Calculated properties

Calculations on a sheet of In2SeS (P3m1) (2 layers) with HSE06@PBE yield a calculated energy band gap of 1.86 eV.
Calculations on the (100) surface of CaGa (Cmcm) (5.9 Å film) with PBE yield a calculated energy band gap of 0.00 eV.
With HSEsol, we obtain for ScInO3 (R-3) a calculated energy band gap of 4.73 eV.
Calculations on the (11-20) surface of Zr2Rh2BiSb (R3m) (9.0 Å film) with HSE06@PBE yield a calculated energy band gap of 0.50 eV.
Calculations on GaIn2PAs2(100) (I-4m2) (6.3 Å slab) with PBE yield a calculated energy band gap of 0.46 eV.
With PBEsol, we obtain for O3-LiCoO2 (remark: doubtful) a calculated energy band gap of 0.97 eV.
Calculations on the (100) surface of Hf2Ag (I4/mmm) (4.8 Å film) with PBEsol yield a calculated energy band gap of 0.00 eV.
Calculations on TaW2Si6(001) (Fmmm) (20.7 Å slab) with optB86b-vdW yield a calculated energy band gap of 0.00 eV.
Calculations on ordered In0.6Al0.2Ga0.2As(010) (Cm) (4.2 Å slab) with PBE yield a calculated energy band gap of 1.64 eV.
With r2SCAN, we obtain for Ti4Al3Si5 (Cm) a calculated energy band gap of 0.00 eV.
With HSE06, we obtain for a 2D sheet of CdCl2-type CoCl2 (number of layers: 1) (remark: doubtful: the differences between the cells may be largely numerical noise or rounding) a calculated energy band gap of 3.99 eV. Experiment gives CoCl2 (R-3m) a band gap of 3.9 eV (film, 1 layer, scanning tunnelling spectroscopy at low temperature).
Calculations on the (111) surface of In (Fm-3m) (10.7 Å film) with r2SCAN+D4 yield a calculated energy band gap of 0.00 eV. In experiments on bulk In (I4/mmm), the band gap is 0 eV (a metal, no gap).
Calculations on a 2D sheet of ordered TlCl0.5I0.5 (Amm2) (layer count 3) with PBEsol yield a calculated energy band gap of 1.29 eV.
Calculations on GaAl2P2As (Imm2) with GW (G0W0@PBE) yield a calculated energy band gap of 2.02 eV.
Calculations on ordered Mg0.5Zn0.5S0.5Se0.5(11-20) (P3m1) (8.0 Å slab) with HSE06@PBE yield a calculated energy band gap of 3.63 eV.
With rev-vdW-DF2, we obtain for a film with its surfaces parallel to the (001) planes of AuGa (thickness ≈ 9 Å, In substituted for the outermost Ga) a calculated energy band gap of 0.00 eV.